When Pt<sub>7</sub>Ni<sub>2</sub> [P-31m] ((11-20) in-plane biaxial strain of +1.6%) is calculated with MEAM (force field), the atomic volume is 14.4 Å^3/atom.
When zircon-type ScPO4 [I41/amd] is calculated with r2SCAN+rVV10, the atomic volume is 10.4 Å^3/atom. In the lab, ScPO4 (I41/amd) shows a volume of 10.50 Å³/atom (diffraction).
We ran mBEEF on ZrAuCu<sub>4</sub> [F-43m] ((111) in-plane biaxial strain of +1.6%) and found that its atomic volume is 13.9 Å^3/atom.
We ran r2SCAN on GaAl<sub>3</sub>N<sub>2</sub>Sb<sub>2</sub> [P-4m2] and found that its atomic volume is 18.4 Å^3/atom.
We ran PBEsol on LiSnH [P2<sub>1</sub>/m] and found that its atomic volume is 16.1 Å^3/atom.
When sulfurous anhydride [P2<sub>1</sub>2<sub>1</sub>2<sub>1</sub>] (pressurized to 2 GPa) is calculated with HSE06+D3(BJ), the atomic volume is 15.4 Å^3/atom. In experiments on SO2 (Aea2) at ambient pressure, the volume is 18.45 Å³/atom (143 K, diffraction).
We ran r2SCAN on Y2ZrN3 [P-3m1] (at 4 GPa) and found that its atomic volume is 13.3 Å^3/atom.
We ran MS-B86bl on Ba<sub>2</sub>AuSi [R3m] and found that its atomic volume is 39.6 Å^3/atom.
We ran HSE06 on Lu<sub>2</sub>Zr<sub>2</sub>Ag [I4/mmm] and found that its atomic volume is 24.3 Å^3/atom.
When Sr<sub>4</sub>CoAu [P4/mmm] is calculated with MACE-MPA-0 (machine-learned potential), the atomic volume is 36.0 Å^3/atom.
When L10 VIr [P4/mmm] ((100) in-plane biaxial strain of -0.5%) is calculated with PBEsol, the atomic volume is 13.4 Å^3/atom. In experiments on unstrained VIr (P4/mmm), the volume is 14.00 Å³/atom (diffraction).
We ran rVV10 on InSiS<sub>3</sub> [C2/m] and found that its atomic volume is 22.9 Å^3/atom.
We ran LDA on TaNb<sub>3</sub> [P4/nmm] and found that its atomic volume is 17.2 Å^3/atom.
We ran rev-vdW-DF2 on CsRb<sub>2</sub>KH<sub>4</sub> [Cmmm] and found that its atomic volume is 25.3 Å^3/atom.
When MgCdGe<sub>2</sub>P<sub>4</sub> [I-4] is calculated with PET-MAD-S 1.6 (machine-learned potential), the atomic volume is 22.3 Å^3/atom.
We ran rVV10 on Mg3BN3 [P4/mmm] (-2% biaxial strain in the (001) plane) and found that its atomic volume is 10.6 Å^3/atom. In experiments on unstrained Mg3BN3 (P63/mmc), the volume is 12.46 Å³/atom (diffraction).
We ran HSE06 on Hf<sub>3</sub>C [Immm] and found that its atomic volume is 18.4 Å^3/atom.
When Ge<sub>4</sub>SF<sub>6</sub> [R3] (pressurized to 4.5 GPa) is calculated with LDA, the atomic volume is 13.9 Å^3/atom.
We ran PBEsol on Rb<sub>5</sub>NaSOTe [P4mm] and found that its atomic volume is 41.0 Å^3/atom.
We ran PBEsol on Ga4P3Sb [P3m1] and found that its atomic volume is 22.0 Å^3/atom.
When MgHg<sub>3</sub>SeTe<sub>3</sub> [R3m] ((0001) in-plane biaxial strain of +1.6%) is calculated with HSE06, the atomic volume is 34.1 Å^3/atom.
When CsLiZnTe<sub>2</sub> [I-4m2] is calculated with WC, the atomic volume is 30.2 Å^3/atom.
When delta-WN [P-6m2] is calculated with r2SCAN, the atomic volume is 10.2 Å^3/atom. Experiment gives it a volume of 10.23 Å³/atom (diffraction).
We ran HISS on YLaPdCu [F-43m] and found that its atomic volume is 23.4 Å^3/atom.
When Mg<sub>3</sub>ZnS<sub>4</sub> [P4/mmm] is calculated with AM05, the atomic volume is 17.3 Å^3/atom.
When Mg<sub>2</sub>HgBN<sub>3</sub> [P6<sub>3</sub>/mmc] is calculated with PBEsol, the atomic volume is 14.1 Å^3/atom.
When CsBaP [P4/nmm] is calculated with PBEsol, the atomic volume is 41.3 Å^3/atom.
When spinel dimagnesium silicate ((001) in-plane biaxial strain of -1.2%) is calculated with r2SCAN, the atomic volume is 9.2 Å^3/atom. Experiment gives unstrained Mg2SiO4 (Fd-3m) a volume of 9.36 Å³/atom (diffraction).
We ran PBEsol on K3H2F [Immm] and found that its atomic volume is 20.6 Å^3/atom.
When ZnN<sub>6</sub> [P2<sub>1</sub>/c] ((001) in-plane biaxial strain of -1%) is calculated with rVV10, the atomic volume is 13.8 Å^3/atom.
When AgInBr<sub>4</sub> [I-4] (pressurized to 3 GPa) is calculated with HSE06, the atomic volume is 29.8 Å^3/atom.
When HfPdGe<sub>2</sub> [P4/mmm] is calculated with N12, the atomic volume is 16.2 Å^3/atom.